Mg4Au2In in R-3m, neutral Mg interstitial, 28-atom cell by DFT-r2SCAN -> D(E) averaged from about 0.4 eV below to about 0.4 eV above EF 0.292 states/eV per atom
CuAl2-type dichromium boride by r²SCAN-L -> atomic volume 9 A^3/atom [experiment: volume 9.67 Å³/atom (diffraction)]
BiLa3O6 in R-3, P_O (site 2 of 2), sublattice concentration 1/24 by DFT-PBEsol -> substitution energy E_sub 5.1 eV
Hg3Se2Te in Pmm2, In_Hg (site 4 of 4), sublattice concentration 1/12 by PET-MAD-S 1.6 (machine-learned potential) -> substitution energy E_sub -1.0 eV
NiRe2O8 (nickel perrhenate) in P-3m1, neutral Ni_Re, 33-atom supercell by DFT-r2SCAN -> cell spin magnetic moment 7 μ_B, largest atomic spin magnetic moment 1.703 μ_B
SnCu2Sc2 in P4/mbm by DFT-PBEsol (remark: without LO-TO splitting) -> highest-frequency Γ mode without LO–TO splitting 255 1/cm
Ta4SrO11 in P6_322, Ir_Ta (site 2 of 2), sublattice concentration 1/8 by DFT-HSE06 -> substitution energy E_sub 8.8 eV
HfSeH2 in R-3m, atomically thin sheet, 2 monolayers by rev-vdW-DF2 -> valence band maximum below the vacuum level 5.7 eV
MgCd4S3Se2 in P1, neutral Cd vacancy (site 3 of 4), 30-atom cell, from the pure elements by MACE-MPA-0 (machine-learned potential) -> defect formation enthalpy ΔHf 2.5 eV
GaCrSe3 in P2_1/m by HISS -> net spin moment 0.6 μ_B/atom
Zn4SSe3 in P3m1, neutral Se vacancy (site 2 of 3), 32-atom cell by DD-RSH-CAM -> calculated largest Eg near the Fermi energy 2.455 eV, calculated E_gap (HOMO-LUMO) 2.455 eV
CdPb4Te2S3 in Immm by SCAN (remark: doubtful: it includes the strain energy of another functional's geometry) -> energy of mixing ΔE_mix (reference states: Pb4CdTe5 and Pb4CdS5, both in space group Immm) 39.99 meV per atom